Simulation summary

Experimentally, RbPO3 (P21/c) has a formation enthalpy of -1237 kJ/mol (298.15 K, National Bureau of Standards evaluation of decomposition pressures). When RbPO₃ (rubidium metaphosphate) (space group P2₁/c) is calculated with r²SCAN, the heat of formation is -2.45 eV/atom.

We ran r²SCAN on CdCaSe₂ (space group P2/m) and found that its heat of formation is -1.44 eV/atom.

When GeSe2S (space group Cc) is calculated with r²SCAN, the heat of formation is -0.23 eV/atom.

We ran r²SCAN+rVV10 on WRuCoTe₆ (space group P2₁) and found that its heat of formation is -0.20 eV/atom.